Computed values

r2SCAN with spin-orbit coupling gives LiZnSb in F-43m an electronic band gap E$_g$ at the r²SCAN+SOC level of 0.61 eV.

r2SCAN with spin-orbit coupling predicts that Pt7Sn3Se12 in Pm has an electronic band gap E$_g$ at the r²SCAN+SOC level of 0.70 eV.

Experiment gives Bi2GeTe4 (R-3m) an optical gap of 0.23 eV (298 K). r2SCAN with spin-orbit coupling gives Bi$_2$GeTe$_4$ in R3m an electronic band gap E$_g$ at the r²SCAN+SOC level of 0.00 eV.

r2SCAN with spin-orbit coupling predicts that LaSbO2I2 in Cm has an electronic band gap E$_g$ at the r²SCAN+SOC level of 2.55 eV.

When CdIn2Se4 (phase not stated) is measured, the band gap is 1.55 eV (298 K). r2SCAN with spin-orbit coupling gives CdIn$_2$Se$_4$ in I$\bar{4}$2m an electronic band gap E$_g$ at the r²SCAN+SOC level of 1.13 eV.

r2SCAN with spin-orbit coupling predicts that Rb$_2$Hg$_3$Se$_4$ in P$\bar{1}$ has an electronic band gap E$_g$ at the r²SCAN+SOC level of 1.38 eV.

r2SCAN with spin-orbit coupling gives KTl$_2$NbTe$_4$ in I$\bar{4}$2m an electronic band gap E$_g$ at the r²SCAN+SOC level of 1.41 eV.

When UO3 (P-3m1) is measured, the band gap is 2.26 eV (film, UV-vis spectroscopy). r2SCAN with spin-orbit coupling predicts that α-UO$_3$ in P$\bar{3}$m1 has an electronic band gap E$_g$ at the r²SCAN+SOC level of 1.66 eV.

r2SCAN with spin-orbit coupling predicts that Li2HgGeTe4 in I-4 has an electronic band gap E$_g$ at the r²SCAN+SOC level of 1.02 eV.

r2SCAN with spin-orbit coupling gives HgInGaTe4 in I-4 an electronic band gap E$_g$ at the r²SCAN+SOC level of 0.61 eV.

r2SCAN with spin-orbit coupling predicts that Ag$_2$HgGeF$_8$ in P2/m has an electronic band gap E$_g$ at the r²SCAN+SOC level of 1.28 eV.

r2SCAN with spin-orbit coupling predicts that CdSb$_2$Po$_2$Br$_4$ in P3m1 has an electronic band gap E$_g$ at the r²SCAN+SOC level of 0.27 eV.

r2SCAN with spin-orbit coupling predicts that Pb$_3$TiO$_6$ in P4bm has an electronic band gap E$_g$ at the r²SCAN+SOC level of 1.43 eV.

When K2PdBr4 (P4/mmm) is measured, the optical gap is 1.82 eV (single crystal, 8 K, optical absorption). r2SCAN with spin-orbit coupling gives K2PdBr4 in P4/mmm an electronic band gap E$_g$ at the r²SCAN+SOC level of 1.35 eV.

r2SCAN with spin-orbit coupling gives Ba2RuH6 in Fm-3m an electronic band gap E$_g$ at the r²SCAN+SOC level of 2.11 eV.

r2SCAN with spin-orbit coupling predicts that CsSbTe$_2$ in R3m has an electronic band gap E$_g$ at the r²SCAN+SOC level of 0.84 eV.

r2SCAN with spin-orbit coupling gives Hg$_3$HfCl$_6$ in P$\bar{1}$ an electronic band gap E$_g$ at the r²SCAN+SOC level of 2.17 eV.

r2SCAN with spin-orbit coupling gives RbCdSb in P6$_3$/mmc an electronic band gap E$_g$ at the r²SCAN+SOC level of 0.31 eV.

Experimentally, HgIn2Se4 (I-4) has a band gap of 1.58 eV (experimental column of Table 2). r2SCAN with spin-orbit coupling gives defect chalcopyrite HgIn$_2$Se$_4$ an electronic band gap E$_g$ at the r²SCAN+SOC level of 0.92 eV.

r2SCAN with spin-orbit coupling predicts that CuNbCl$_6$ in R3 has an electronic band gap E$_g$ at the r²SCAN+SOC level of 0.87 eV.

r2SCAN with spin-orbit coupling gives Hf$_3$SnO$_8$ in P2 an electronic band gap E$_g$ at the r²SCAN+SOC level of 4.42 eV.

r2SCAN with spin-orbit coupling gives LiYPdSn in F-43m an electronic band gap E$_g$ at the r²SCAN+SOC level of 0.40 eV.

r2SCAN with spin-orbit coupling predicts that Ba$_2$CdAs$_2$ in Cmc2$_1$ has an electronic band gap E$_g$ at the r²SCAN+SOC level of 0.78 eV.

r2SCAN with spin-orbit coupling gives (H$_3$O)Ge$_2$HBr$_2$ in R3m an electronic band gap E$_g$ at the r²SCAN+SOC level of 0.55 eV.